* Ga5NP4 (R3m): r2SCAN volume 18.4 Å³/atom
* chalcopyrite CuInS2: PBEsol volume 20.8 Å³/atom [measured: volume = 21.20 Å³/atom (diffraction)]
* PdCuAl2 (P4/mmm): MACE-MPA-0 (machine-learned potential) volume 13.8 Å³/atom
* GaScInN3 (Imm2, orthorhombic): r2SCAN volume 11.3 Å³/atom
* ZrSiC2 (P63mc, hexagonal): r2SCAN volume 13.4 Å³/atom
* Ga4AlP3As2 (R3m): MACE-MPA-0+D3(BJ) (machine-learned potential) volume 21.2 Å³/atom
* Mg2NBr (R-3m, rhombohedral): LDA volume 14.8 Å³/atom
* Z-phase TaCrN (P4/nmm), -0.75% biaxial strain in the (001) plane: MACE-MPA-0 (machine-learned potential) volume 11.1 Å³/atom
* AlSe (Fm-3m, cubic): HSE06+D3(BJ) volume 18.9 Å³/atom
* BaSc2Mg (Fm-3m): rev-vdW-DF2 volume 29.1 Å³/atom
* SnSbAsO6 (P312, trigonal): HSE06 volume 13.4 Å³/atom
* TiPt4Al (Cmmm, orthorhombic): EAM (force field) (remark: doubtful: it relaxed to a cell whose proportions differ from the given one's by over 8%) volume 15.5 Å³/atom